Simulation summary

TiNBr (R-3m) was studied in DFT-LDA, where its theoretical band gap equals 0.48 eV.

Within HSE12s, TaCu3S2Te2 (Cmm2) is found to have a theoretical band gap of 1.89 eV.

SnGa2ZnN4 (I-4) was studied in HSE06 hybrid DFT, where its theoretical band gap equals 1.95 eV.

Within B3PW91, CdCaO2 (R-3m) is found to have a theoretical band gap of 3.60 eV. As measured, Cd0.5Ca0.5O (alloy, Fm-3m) has an optical gap of 2.83 eV.

Within HISS, TiAgYS4 (Imma) is found to have a theoretical band gap of 1.17 eV.

Within SCAN0, Ga2InN3 (P3m1) is found to have a theoretical band gap of 2.61 eV.

Na2GeBr2Cl2 (Cmmm) (+2% uniaxial strain along [010]) was studied in HSE06 hybrid DFT, where its theoretical band gap equals 3.68 eV.

GeSn9 (R3m) (+3% biaxial strain in the (0001) plane) was studied in DFT-LDA, where its theoretical band gap equals 0.00 eV.

Rb2LiIrI6 (P-3m1) was studied in evGW0@r2SCAN, where its theoretical band gap equals 3.42 eV.

Within DFT-LDA, MgRbSb (P4/nmm) (at 1.5 GPa) is found to have a theoretical band gap of 0.99 eV.

In2TlCsI4 (P2/m) was studied in AM05, where its theoretical band gap equals 2.06 eV.

Au4Ag4SeS3 (Cm) was studied in HSE06 hybrid DFT, where its theoretical band gap equals 1.51 eV.

TiZrBa2O6 (Fm-3m) (+0.75% uniaxial strain along [111]) was studied in HSE06 hybrid DFT, where its theoretical band gap equals 3.84 eV. Measurements on unstrained TiZrBa2O6 (alloy, Pm-3m) find a band gap of 3.3 eV (diffuse reflectance).

Within DFT-LDA, Ga3Tl3SeS2Te3 (P1) (at 1 GPa) is found to have a theoretical band gap of 0.29 eV.

Within r2SCAN+rVV10, rock-salt ZnS (remark: doubtful: the gap is so narrow that the bands may be crossed or inverted) is found to have a theoretical band gap of 0.11 eV. In experiments on ZnS (phase not stated), the band gap is 3.6 eV (bulk).

ZrMgSb (P4/nmm) was studied in rSCAN, where its theoretical band gap equals 0.00 eV.

Al2Ga5P3Sb4 (R3m) (+3% biaxial strain in the (0001) plane, other dimensions held) was studied in HSE12s+SOC, where its theoretical band gap equals 0.00 eV.

L12 TaRh3 (Pm-3m) (-2.4% uniaxial strain along [001]) was studied in HISS+SOC, where its theoretical band gap equals 0.00 eV.

Ru3Pt (Pm-3m) (on the lattice of PtCu3) was studied in r2SCAN meta-GGA, where its theoretical band gap equals 0.00 eV.

CoWGe (P63mc) (on the lattice of NbCoGe) was studied in DFT (PBEsol), where its theoretical band gap equals 0.00 eV.

delafossite CuInO2 was studied in HSE06 hybrid DFT, where its theoretical band gap equals 1.68 eV.

CaSrNI (P-3m1) (-0.5% biaxial strain in the (0001) plane) was studied in PBE0+SOC, where its theoretical band gap equals 3.71 eV.

Within r2SCAN meta-GGA, InNaSTe (Cc) is found to have a theoretical band gap of 1.99 eV.

ZrGeO4 (I41/amd) was studied in HSE06 hybrid DFT, where its theoretical band gap equals 6.28 eV.

Within WC, BeGeN2 (I-42d) is found to have a theoretical band gap of 3.17 eV. Experimentally, BeGeN2 (Pmc21) has a band gap of 4.9 eV (powder, diffuse reflectance).

Within MVS, ordered Mg0.875Hg0.125O (Pmmm) is found to have a theoretical band gap of 2.50 eV.

CdHg3ZnTe5 (R3m) was studied in HSE06 hybrid DFT, where its theoretical band gap equals 0.40 eV.

Zr3C (Immm) was studied in MS1, where its theoretical band gap equals 0.00 eV.

Within HSE06 hybrid DFT, body-centered tetragonal In (+0.8% uniaxial strain along [110]) is found to have a theoretical band gap of 0.00 eV. In experiments on unstrained In (I4/mmm), the band gap is 0 eV (a metal, no gap).

Within HSE12+SOC, Ti2ZrMoN4 (P-6m2) is found to have a theoretical band gap of 0.00 eV.

Within DD-RSH-CAM+SOC, Hf3SnO8 (Immm) is found to have a theoretical band gap of 5.87 eV.

Within HSE06 hybrid DFT, Y2Zn (P4/mmm) is found to have a theoretical band gap of 0.00 eV.